## ZrTi$_{2}$Sn$_{2}$Se$_{10}$ (space group C2/m), sheet, thickness 1 layer
r2SCAN+D3(BJ) results
electron affinity: 5.41 eV

## ThCrS$_{3}$ (space group Pnma), (001)-oriented surface, 8.8 Å slab
DFT (r2SCAN) results
remark: not the ground state
electron affinity: 4.23 eV

## Li$_{3}$CuCl$_{4}$ (space group R3m), (11$\bar{2}$0)-oriented surface, 7.6 Å slab
r2SCAN+D3(BJ) results
electron affinity: 2.14 eV

## SbAsTe$_{3}$ (space group C2/m), sheet, 2 monolayers
optB86b-vdW results
electron affinity: 4.42 eV

## MgCN$_{2}$ (magnesium cyanamide) (space group Pnma), (010)-oriented surface, 4.9 Å slab
HISS results
electron affinity: 1.46 eV

## K$_{2}$PtAs$_{2}$ (space group Cmcm), (100)-oriented surface, 6.3 Å slab
DFT (LDA) results
electron affinity: 0.70 eV

## stetindite (cerium(IV) silicate), (110)-oriented surface, 9.9 Å slab
DFT-PBEsol results
electron affinity: 5.83 eV

## Ga3AlPSb3 (space group P3m1), (11-20) surface, 8.4 Å film
DFT (r2SCAN) results
electron affinity: 3.87 eV

## AuKCl2 (100) surface (space group #12), 12.2 Å film
WC results
electron affinity: 2.72 eV

## SnSi$_{6}$C (space group Cm), (010)-oriented surface, 3.6 Å slab
DFT (LDA) results
electron affinity: 4.41 eV

## CdI2-type SiS2 (space group P-3m1), sheet, 2 layers
HSE06+D3 results
electron affinity: 4.74 eV

## Bi$_{2}$InO$_{4}$F (space group C2/m), (010)-oriented surface, 3.4 Å slab
hybrid DFT (HSE06) results
electron affinity: 2.65 eV

## In2Al3P5 (space group C2), (100) surface, 17.8 Å film
TASK results
electron affinity: 3.10 eV

## MgGeN2 (space group P21/c), (010) surface, 9.8 Å film
r2SCAN-L results
electron affinity: 3.08 eV

## CuBiO$_{2}$ (space group C2/m), (010)-oriented surface, 9.0 Å slab
HISS results
electron affinity: 2.87 eV

## Y$_{2}$GeCl$_{2}$ (space group R$\bar{3}$m), sheet, 2 monolayers
DFT (LDA) results
electron affinity: 4.52 eV

## ordered Mg$_{0.5}$Hg$_{0.5}$Te (space group P3m1), (11$\bar{2}$0)-oriented surface, 6.9 Å slab
SCAN results
electron affinity: 3.83 eV

## GeS (germanium monosulfide) (space group P6$_{3}$mc), sheet, thickness 1 layer
v2-sregTM results
remark: doubtful
electron affinity: 4.10 eV
experiment: GeS (Pnma): electron affinity 4.11 eV (photoemission ionisation energy minus band gap)

## KZrF$_{5}$ (space group Immm), (100)-oriented surface, 10.4 Å slab
r2SCAN+D3(BJ)-ATM results
electron affinity: 1.95 eV

## CdSnO$_{3}$ (cadmium metastannate) (space group R3c), (11$\bar{2}$0)-oriented surface, 5.5 Å slab
DFT-PBEsol results
electron affinity: 5.40 eV

## BaMnF$_{4}$ (barium manganese fluoride) (space group Cmc2$_{1}$), (010)-oriented surface, 7.5 Å slab
r2SCAN+rVV10 results
remark: not the ground state
electron affinity: 1.67 eV

## In$_{3}$SeF$_{7}$ (space group P3m1), sheet, 2 monolayers
OFR2 results
remark: doubtful
electron affinity: 4.40 eV

## MgHg4Te5 (space group R3m), (010) surface, 4.6 Å film
DFT-PBEsol results
electron affinity: 3.62 eV

## CaAg$_{2}$S$_{2}$ (space group P$\bar{3}$m1), (11$\bar{2}$0)-oriented surface, 6.2 Å slab
DFT-PBEsol results
electron affinity: 3.61 eV